Simulation summary

[GGA-PBEsol] PtRh (R-3m, no. 166): lowest ω_opt(Γ) (< 0 if imaginary) = 126.9 1/cm
[GGA-PBE] Nb2SrBa3O9 (P-3m1, no. 164): average volume per atom = 16.2 Å³/atom; vs measured: Nb2SrBa3O9 (P63/mmc): volume = 16.33 Å³/atom (diffraction)